Simulation summary

Formula, Space group, System, Theory, Remark, Result, experiment
triclinic BaY2WTe6, "P-1, triclinic", -, r2SCAN meta-GGA, -, theoretical electronic band gap 0.63 eV, -
monoclinic CaMg5Bi3, "P2/m, monoclinic", -, r2SCAN meta-GGA, -, ΔHf -0.45 eV per atom, -
MgTi3Mn2Pd2, P4/mmm, -, r2SCAN+rVV10, -, ΔHf -0.42 eV per atom, -
monoclinic Fe2ScO2F5, "P21/c, monoclinic", -, r2SCAN+U, -, magnetization M 0.00 μ_B/atom, -
triclinic GeMoSe5, "P1, triclinic", spin polarization neglected, r2SCAN+rVV10, -, ΔHf -0.43 eV per atom, -
orthorhombic YAl(BO3)2, "Ibam, orthorhombic", -, r2SCAN+rVV10, -, elastic shear modulus 53.3 GPa; Young's modulus E 141 GPa, -
tetragonal VH2 (vanadium dihydride), "I4/mmm, tetragonal", -, r2SCAN meta-GGA, -, ΔHf -0.28 eV per atom, -
monoclinic CrHfO5, "P21, monoclinic", -, r2SCAN+rVV10, -, mean atomic volume 12.3 Å3/atom, -
orthorhombic ZrNiCu2, "Pnma, orthorhombic", -, r2SCAN meta-GGA, -, ρ_calc 8.17 g/cm^3; E_compound − E_competing phases 141 meV/atom; cohesive energy of the solid 4.67 eV per atom; total density of states (TDOS) at EF 0.61 per eV per atom, -
AlIBr2, P3112, (0001) surface, r2SCAN meta-GGA, perhaps lowered by a distortion, surface energy 0.03 J/m^2, -
tetragonal CaAgSF, "P4/nmm, tetragonal", -, r2SCAN meta-GGA, -, ρ_calc 4.83 g/cm^3; E_compound − E_competing phases 39 meV/atom; cohesive energy of the solid 4.41 eV per atom, -
Cu2O(SeO4), C2/c, -, r2SCAN+U+rVV10, -, magnetization M 0.00 μ_B/atom, -
LiV2O4 spinel, -, -, GGA-PBEsol, -, largest atom-resolved magnetic moment 0.97 Bohr magnetons; saturation magnetization 0.00 T; unsigned degree of spin polarisation at EF 0.00 %; energy change from FM to the most stable non-FM ordering -19 meV per magnetic atom, -
Mg3FeRu3Sb2TeO20, Cmm2, -, r2SCAN meta-GGA, -, bulk modulus B0 172 GPa, -
tetragonal PIO4, "I-4, tetragonal", -, r2SCAN meta-GGA, -, theoretical electronic band gap 2.67 eV, -
Ti4In3B2, Cmmm, -, r2SCAN meta-GGA, -, mean atomic volume 15.7 Å3/atom, -
tetragonal YFeC, "P42/mmc, tetragonal", "double counting: fixed, bands: r2scan, kelvin: 600", r2SCAN+DMFT at 600 K with a fixed double counting, -, magnetic-ion share of the DMFT DOS at the gap edge where that share is smaller (0 if gapless or if a wide band sets the gap) 0.00 %, -
rhombohedral CuNbO3, "R3c, rhombohedral", -, r2SCAN+U+rVV10, -, bulk modulus B0 183 GPa, -
orthorhombic MnFeSi(210) surface, "Pnma, orthorhombic", -, r2SCAN meta-GGA, -, WF 4.75 eV, -
tetragonal Ti2CuSn, "I4/mmm, tetragonal", -, r2SCAN meta-GGA, -, ΔHf -0.26 eV per atom, -
triclinic Ta2NiO4Se2, "P-1, triclinic", -, r2SCAN+rVV10, -, mean atomic volume 15.7 Å3/atom, -
orthorhombic NbW3O8, "Fmmm, orthorhombic", -, r2SCAN+U, -, ρ_calc 9.08 g/cm^3; E_compound − E_competing phases 44 meV/atom, -
tetragonal LuOCl (lutetium oxychloride), "P4/nmm, tetragonal", -, rev-vdW-DF2, -, ΔHf -3.18 eV per atom, LuOCl (R-3m): formation enthalpy = -987.3 kJ/mol (solution calorimetry in 1.000 N HCl)
orthorhombic YTiN, "Cmm2, orthorhombic", -, r2SCAN meta-GGA, -, ρ_calc 5.13 g/cm^3; E_compound − E_competing phases 41 meV/atom; cohesive energy of the solid 5.87 eV per atom; total density of states (TDOS) at EF 0.47 per eV per atom, -